First-principles data

compound, space group, system, method, remark, total magnetic moment per atom [μB per atom], measured
NbAgCo3Ni, R3m, -, DFT (LDA), -, 0.21, -
VSe, P6_3/mmc, -1.6% biaxial strain parallel to (0001), TPSS, not the ground state, 1.35, -
MnPt5, Cmmm, -1% biaxial strain parallel to (010), DFT (r2SCAN), -, 0.88, -
VTe2, P-6m2, +1% biaxial strain in the (0001) plane, rVV10, -, 0.31, -
Ta2CrMn2V, C2/m, -, DFT-PBEsol, -, 0.21, -
GdTmIn, P6_3/mmc, -, DFT-PBEsol, -, 2.72, -
Cu2MnZrS4, Fmm2, -, DD-PBE0, -, 0.00, -
SrMn2P2, Fmmm, -, DFT (r2SCAN), -, 0.84, -
Au7Co, Fm-3m, -, LDA+SOC, not the ground state, 0.19, -
MnCr2Te4, P-1, -, DFT-PBEsol, -, 0.00, -
Ca4CoCuAg2N2, I4/mmm, in the Sr4CoCuAg2N2 lattice, DFT (r2SCAN), -, 0.13, -
Ti4FeS4, I4/m, -, hybrid DFT (HSE06), -, 0.20, -
Fe2CoPt3, P2/m, -, HSE12s, -, 1.73, -
Ti3RhAl3Sn2, P-62m, on the lattice of Sc3RhAl3Sn2, DFT-PBEsol, -, 0.10, -
Mn2PtGe, P4/mmm, -, optB86b-vdW+SOC, -, 1.53, -
TiFeCoSi, F-43m, -, vdW-DF, -, 0.25, saturation moment per atom = 0.3108 μB (magnetometry)
NiPtAl2, P4/mmm, in the RuPtAl2 lattice, optPBE-vdW, -, 0.00, -
PdNi2, Fmmm, -, DFT (r2SCAN), -, 0.61, -
LiTlMoF6, P312, -, mTASK, -, 0.22, -
Zn5NiO6, C2/m, strained +4.5% in shear between [100] and [010], WC, -, 0.17, -
MoRu, Pm-3m, -, DFT (LDA), -, 0.00, -
antiperovskite Mn4N, Pm-3m, -, hybrid DFT (HSE06), -, 3.06, saturation moment per atom = 0.192 μB (0 K)
LaBiTiAlO6, R3, -, DFT (r2SCAN), -, 0.10, -
Mn2AlB2 MAB phase, Cmmm, +3% biaxial strain in the (001) plane, PBEsol+SOC, -, 0.21, -
cubic perovskite SrFeO3, -, -, WC, -, 0.69, "saturation moment per atom = 0.7 μB (in a saturating field, 4 K, pulsed-field magnetization along [111])"
Ag2CrInO4, C2/m, -, DFT (r2SCAN), not the ground state, 0.00, -
1T-VSe2, P-3m1, +1.5% shear strain between [1-100] and [11-20], HSE06+D3(BJ), doubtful: the cell isn't fully relaxed, 0.38, -
CdSm2Y, P4mm, -, DFT-PBEsol, -, 3.38, -
Cd2MnS3, P6_3mc, -, WC, not the ground state, 0.83, -
Fe5NiGa2, I4/mmm, -1% biaxial strain in the (100) plane, optB86b-vdW, -, 1.47, -
FeIr3, P4/mmm, "+2.25% biaxial strain in (001), no Poisson relaxation", DFT (r2SCAN), -, 0.00, -
Ba2MnTeO6, Fm-3m, -, SCAN, not the ground state, 0.50, -